[r2SCAN meta-GGA] lautite (CuAsS) (space group Pnma): heat of formation = -0.24 eV per atom; vs lab value: formation enthalpy -0.2215 eV/atom (298 K, EMF with Cu+ solid electrolyte)
[r2SCAN+rVV10] Hg1 K1 Sb1 (space group P6₃/mmc): heat of formation = -0.45 eV per atom
[r2SCAN+rVV10] Ag1 Cu1 Hg1 S4 Si1 (space group Pc): heat of formation = -0.45 eV per atom
[r2SCAN+rVV10] Bi1 In3 S6 (space group Pnma): heat of formation = -0.63 eV per atom
[r2SCAN+rVV10] In1 S3 Sb1 (space group Pnma): heat of formation = -0.56 eV per atom
[r2SCAN meta-GGA] orthorhombic copper(II) sulphide (space group Cmcm): heat of formation = -0.29 eV per atom; vs lab value: CuS (P63/mmc): formation enthalpy -53.1 kJ/mol, or -0.275 eV/atom (298 K)
[r2SCAN+U] Cu1 O7 Sr1 V2 (space group Pnma): heat of formation = -2.36 eV per atom
[optB86b-vdW] NaBiPd2F8 (space group I422): heat of formation = -1.95 eV per atom
[r2SCAN+rVV10] In2Se (space group P-3m1): heat of formation = -0.39 eV per atom
[r2SCAN meta-GGA] Ca2 Ge3 O8 (space group C2/m): heat of formation = -2.36 eV per atom
[r2SCAN meta-GGA] D023-ZrGa3 (space group I4/mmm): heat of formation = -0.52 eV per atom
[r2SCAN meta-GGA] Fe3 Pb1 (space group Pmmn): heat of formation = 0.32 eV per atom
[r2SCAN+rVV10] Ce1 O7 Pa2 (space group R-3m): heat of formation = -3.85 eV per atom
[r2SCANh] Al1 Cd1 Sb1 Se1 (space group R3m): heat of formation = -0.59 eV per atom
[GGA-PBEsol] orthorhombic perovskite CaCrO₃: heat of formation = -2.50 eV per atom
[r2SCAN meta-GGA] La1 Mg4 Ni1 (space group P-62m): heat of formation = -0.12 eV per atom
[r2SCAN meta-GGA] WC-type niobium(III) nitride: heat of formation = -1.33 eV per atom; vs lab value: NbN (phase not stated): formation enthalpy -56.2 kcal/mol (298 K)
[r2SCAN+rVV10] ScIn3S6 (space group R3): heat of formation = -1.11 eV per atom
[r2SCAN meta-GGA] ZnGe(SO4)3 (space group R3c): heat of formation = -1.45 eV per atom
[r2SCAN0] O4 Sn2 Ti1 (space group P4₂/mbc): heat of formation = -2.20 eV per atom
[r2SCAN meta-GGA] BaGa₂O₄ (barium gallate) (space group P6₃): heat of formation = -2.45 eV per atom
[r2SCAN meta-GGA] RuIr4 (space group I4/m): heat of formation = -0.03 eV per atom
[r2SCAN meta-GGA] Al2 Ca3 O12 Si3 (space group Ia-3d): heat of formation = -3.31 eV per atom; vs lab value: formation enthalpy -6646.2 kJ/mol (grossular, 298 K)
[HSE06 hybrid DFT] rutile-type ZrO2 (space group P42/mnm): heat of formation = -3.55 eV per atom; vs lab value: ZrO2 (baddeleyite, P21/c): formation enthalpy -1097.5 kJ/mol (298 K)